Computed values

tetragonal BeF6FeK2 (I4/mmm, #139) by r²SCAN+U => atomic volume 11.8 Å3/atom
Zr2InC MAX phase (P63/mmc) by PBEsol => ρ 7.17 g cm⁻³, DOS at EF 0.27 per eV per atom; vs experimental value: density = 7.1 g/cm³ (theoretical density from lattice parameters)
hexagonal AlO3Rh (P6_3/mmc, #194) by r2SCAN => mh* along the lightest direction 6.06 m0, largest principal effective mass of holes 6.17 m0, hole density-of-states effective mass 13.86 m0, energy separation between the highest and second-highest valence bands at the VBM k-point 0.11 eV, minimum energy spacing between the highest and second-highest valence bands near the band edge 0.00 eV, splitting between the spin-up and spin-down valence band maxima 0.00 eV
orthorhombic CaLiN (Pnma, #62) by HSE06 => calculated bandgap 2.40 eV
ScP2O6F (I-42d) by r2SCAN => εs 6.8
KZr3C2O2 (R-3m), wavelength: 633, thickness: 10 by r²SCAN, for the best-conducting or the mean polarisation => lowest plasmon energy for the electric field along the most conductive direction or averaged over directions 1.38 eV, ħω at interband Im ε = 1 (best-conducting or mean polarization) 1.44 eV
rhombohedral H3LiMg (R3c, #161) by r2SCAN => εs 10.0
chalcopyrite copper gallium sulfide (I-42d, #122) by PBE0 => Eg (PBE0) 2.82 eV; vs experimental value: band gap = 2.4 eV (chalcopyrite)
orthorhombic Cl4GeTl2 (Aea2, #41) by HSE06 => calculated bandgap 3.74 eV
CsNi2In9 (P6/mmm) by phonons alone in r²SCAN, at 300 K => mean free path of conduction electrons at 300 K with the r2SCAN meta-GGA 10.9 nm
rhombohedral B6C3EuTh2 (R-3m, #166) by r2SCAN (remark: the magnetic order is undecided) => maximum magnetic moment on an individual atom 6.55 μB, saturation magnetisation μ_0M_s 0.00 T, magnitude of the spin polarisation of the Fermi-level density of states 0.0 %, lowest energy among non-FM spin configurations, referenced to FM -3 meV per magnetic atom
tetragonal Be2CuGaS4 (I-4, #82) by HSE06 => magnetization M 0.00 Bohr magnetons per atom